Calculated properties

Au6Ag2Zn3 (space group C2/m), (100) surface, 9.2 Å film
functional: rVV10+SOC
electron work function: 4.89 eV

BaRhPdSb₂, (100) surface slab, thickness: approx. 9 Å, indexing: ordered cell
functional: mBEEF
computed VBM–CBM gap: 0.00 eV

La3RhAu, (110) film, about 12 Å thick (on the ordered crystal's own axes), with Lu for the outermost La
functional: PBEsol
mean density of states in a window of roughly ±0.2 eV centred on EF: 1.039 states/eV per atom

CaHf4S8 (space group R-3m), Mo substituting for Hf (site 1 of 2), 1 in 8
functional: r2SCAN
remark: doubtful
substitution energy E_sub: 2.86 eV

tetragonal BaSr₂Zn (110) surface (space group No. 99), 5.7 Å thick
functional: PBEsol
electron work function: 2.61 eV

orthorhombic ordered AgZn₂Al₀.₅Ga₀.₅O₄ (space group No. 38)
functional: MACE-MPA-0 (machine-learned potential)
transverse wave speed cT in a polycrystalline solid: 2.346 km/s
θD from the mean sound velocity: 335.7 K

tetragonal Nb₅Mo (space group No. 123), Ti_Nb (site 1 of 3), site fraction 1/20
functional: OFR2
mean density of states in a window of roughly ±0.4 eV centred on EF: 1.252 states/eV per atom

tetragonal NbPt₅Pd₂ (space group No. 139), Mo_Nb, site fraction 1/5
functional: PBEsol
mean density of states in a window of roughly ±0.4 eV centred on EF: 0.945 states/eV per atom

triclinic Cs₃Te₂Se₂ (110) surface (space group No. 2), 8.8 Å thick
functional: PBEsol
valence band maximum below the vacuum level: 3.28 eV

tetragonal WFe₅Al₄ (101) surface (space group No. 123), 8.5 Å thick
functional: r2SCAN
remark: doubtful: the cell isn't fully relaxed
electron work function: 4.17 eV

CaIn2SnBi2 (space group Pmc21), (110) surface, 12.7 Å film
functional: HSE06
electron work function: 3.21 eV

monoclinic Cs₂AgCoI₂Cl₄ (space group No. 12)
functional: PBEsol
heat of formation: -1.09 eV/atom

Ca3Zn2Ge4 (space group C2/m), (010) surface, 6.3 Å film
functional: HSE06
electron work function: 3.76 eV

tetragonal Hf₂Pt₂GaBi (110) surface (space group No. 122), 6.7 Å thick
functional: HSE12
remark: doubtful
electron work function: 4.16 eV

cubic NbMnRuIr (110) surface (space group No. 216), 6.5 Å thick
functional: vdW-DF
remark: doubtful: it includes the strain energy of another functional's geometry
surface energy σ: 2.16 J m⁻²

tetragonal Ca₂RuNiGe₂ (space group No. 115), neutral Ge_Ca, 24-atom supercell
functional: HISS
mean density of states in a window of roughly ±0.4 eV centred on EF: 0.338 states/eV per atom

cubic MgO₂
functional: HSE06
computed width of the largest electronic gap close to EF: 6.356 eV
computed occupied-unoccupied gap: 6.356 eV
measured: MgO2 (Pa-3): optical gap = 4.41 eV (nanostructure, UV-Vis absorption)

Sc5Hf3N8 (space group R-3m), O substituting for N (next to 3 Hf and 3 Sc), 1 in 16
functional: r2SCAN
cell length a: 6.371 Å
unit-cell edge length c: 15.59 Å
average bond length at the dopant site (6 nearest neighbors): 2.290 Å
change in cell volume per atom: -0.094 %

Hf5Zn (space group P4/mmm)
functional: PBEsol
remark: without LO-TO splitting
highest optical phonon frequency at Γ: 172 cm⁻¹

Sc2SbS (space group R-3m), O substituting for S, 1 in 7
functional: PBEsol
mean density of states in a window of roughly ±0.4 eV centred on EF: 0.489 states/eV per atom

Pd6NiAg2Sn3 (space group C2/m)
functional: vdW-DF-C09
remark: doubtful: it includes the strain energy of another functional's geometry
heat of formation: -0.33 eV/atom

hexagonal La₃IrNi₂Sn₃ (101̄0) surface (space group No. 189), 6.4 Å thick
functional: r²SCAN+rVV10
surface energy σ: 1.35 J m⁻²

Zr2TiSnTe8 (space group P2/m), I substituting for Te (next to 1 Sn, 1 Ti and 1 Zr), 1 in 16
functional: r²SCAN+SOC
remark: doubtful: it includes the strain energy of another functional's geometry
substitution energy E_sub: -0.71 eV

cubic AuIn₂ (space group No. 225), Ru_In, x_Ru = 12.5%
functional: r²SCAN+rVV10
remark: doubtful
total spin moment ms of the cell: 1.988 Bohr magnetons

Au3Ag (space group Pmm2), neutral Ag vacancy, 32-atom cell
functional: r2SCAN
mean density of states in a window of roughly ±0.4 eV centred on EF: 0.256 states/eV per atom

tetragonal Sc₂TiZnN (space group No. 123), neutral Nᵢ, 30-atom supercell
functional: r2SCAN
max. displacement of host atoms: 0.211 Å

rhombohedral Cd₃Zn₄O₇ (space group No. 160), neutral V_Cd (site 2 of 3), 42-atom supercell
functional: HSE06
remark: doubtful
total spin moment ms of the cell: 2 Bohr magnetons

ScAu2Zn (space group Fm-3m), (110) surface, 6.9 Å film
functional: r²SCAN+D3(BJ)-ATM
mean density of states in a window of roughly ±0.2 eV centred on EF: 0.443 states/eV per atom

trigonal Pu₂TaRh₉ (space group No. 164)
functional: PET-OMat-S (machine-learned potential)
heat of formation: -0.33 eV/atom

CaMg2S3 (space group Immm), neutral Ca vacancy, 30-atom cell, from the pure elements
functional: r2SCAN
energy of formation: 7.60 eV

cubic ZrNbMn₂ (space group No. 225), W_Nb, site fraction 1/8
functional: r2SCAN
remark: doubtful
total spin moment ms of the cell: 3.384 Bohr magnetons

tetragonal NbPd₂ (100) surface (space group No. 139), 8.4 Å thick
functional: PBEsol
surface energy σ: 2.60 J m⁻²